When a chlorine substitutional on sulfur (site 7 of 7) in Mg3Pb5S7Se (Cm) (1 of 21 replaced) is calculated with GGA-PBEsol, the energy of substitution is -0.34 eV.
When the (100) surface of LaRhNiAl2 (P4/nmm) (6.4 Å film) is calculated with HSEsol, the calculated band-gap energy is 0.00 eV.
When the neutral tin vacancy (8-fold site) in In5Ga2Sn4 (C2/m) (33-site supercell, all Δμ = 0 relative to the elemental phases) is calculated with SOGGA (remark: doubtful: it includes the strain energy of another functional's geometry), the energy of formation is 0.69 eV.
Experiment gives SiO2 (P6222) a volume of 13.23 Å³/atom (diffraction). We ran rigid-ion Morse (force field) on β-quartz SiO2 and found that its volume is 13.8 Å3/atom.
We ran PBEsol+DMFT on CoNi3 (R-3m) and found that its largest long-lived d-shell local moment in the paramagnetic state is 0.938 μB, its maximum instantaneous local moment of a d shell is 1.656 μB and its quasiparticle mass enhancement is 2.251.
We ran GGA-PBEsol on a silicon substitutional on aluminum in TiCu6Al (Pmm2) (1 of 4 replaced) and found that its energy of substitution is 0.63 eV.
We ran OFR2 on a mercury substitutional on gallium in HfTi2Ga2 (P4/mbm) (12.5% Hg-doped) (remark: doubtful: the cells may differ in a second way, such as a distortion that only some of them made, so their differences needn't come from the stated change) and found that its density of states N(E) averaged over approximately EF ± 0.4 eV is 1.027 states/eV per atom.
We ran GAM on Cu2GeS3 (Imm2) and found that its density of states N(E) averaged over approximately EF ± 0.4 eV is 0.103 states/eV per atom.
When Rh2Pt (Pnma) is calculated with LDA, the calculated band-gap energy is 0.00 eV.
When a nanosheet of ZrS2I2 (C2/m) (number of layers: 4) is calculated with rVV10, the electron affinity (EA) is 4.82 eV.
When Au substituting for Ag (site 1 of 5) in Ag12AlSn3 (P4/mmm) (8.33% Au) is calculated with optB86b-vdW (remark: doubtful), the density of states N(E) averaged over approximately EF ± 0.4 eV is 0.286 states/eV per atom.
We ran MS-B86bl on VH4O2I2 (C2/m) and found that its volume is 20.3 Å3/atom.
We ran HISS on a neutral Zr vacancy in a sheet of HfZrS2Te2 (36-atom cell) (remark: doubtful) and found that its electron affinity (EA) is 5.69 eV.
When the neutral tellurium vacancy (6-fold site) in PdSnTe4 (P2/m) (24-site supercell, all Δμ = 0 relative to the elemental phases) is calculated with PET-OMAD-S (machine-learned potential), the energy of formation is 0.93 eV.
When the (110) Zr2MoCu surface (P4/mmm) (7.1 Å slab) is calculated with GGA-PBEsol, the surface energy per unit area is 2.03 J/m².
We ran HSE06 on HfInSe2 (R3m) and found that its calculated band-gap energy is 0.00 eV.
As measured, GdOs2 (P63/mmc) has a volume of 18.05 Å³/atom (diffraction). We ran GGA-PBEsol on GdOs2 (P63/mmc) and found that its volume is 17.7 Å3/atom.
When V6IrGe (Pm-3) is calculated with BEEF-vdW, the density of states N(E) averaged over approximately EF ± 0.4 eV is 1.089 states/eV per atom.
When the (10-10) V2W surface (P-3m1) (3.7 Å slab) is calculated with HSEsol, the calculated band-gap energy is 0.00 eV.
When a silicon substitutional on arsenic in CdSnAs2 (P-4m2) (1 of 16 replaced) is calculated with HSE06 (remark: doubtful: the cell isn't fully relaxed), the calculated HOMO-LUMO energy gap ΔEHL is 0.000 eV.
When the (010) CoNi2Te2 surface (Ibam) (5.2 Å slab) is calculated with MACE-MPA-0 (machine-learned potential), the surface energy per unit area is 0.13 J/m².
We ran DD-RSH-CAM on a gadolinium substitutional on lanthanum in Na2LaO6I (R-3) (1 of 7 replaced) and found that its calculated largest gap near EF is 6.538 eV, its calculated HOMO-LUMO energy gap ΔEHL is 6.538 eV, its net spin magnetisation per cell is 7 μB and its largest local spin magnetic moment μ_spin is 6.981 μB.
When Pd substituting for Ni (next to 6 Pr and 3 Zn) in PrNiZn (P-62m) (16.7% Pd) is calculated with LDA (VWN), the density of states N(E) averaged over approximately EF ± 0.4 eV is 2.976 states/eV per atom, the degree of spin polarisation around EF is 74.19 %, the net spin magnetisation per cell is 12.55 μB and the largest local spin magnetic moment μ_spin is 1.943 μB.
When Fe substituting for Co in TiCoSi (P-62m) (1 in 9) is calculated with r²SCAN, the lattice constant a is 5.975 Å, the c is 3.702 Å, the average nearest-neighbor distance at the 12-coordinate dopant site is 2.606 Å and the ΔV_atom/V_atom is 0.081 %.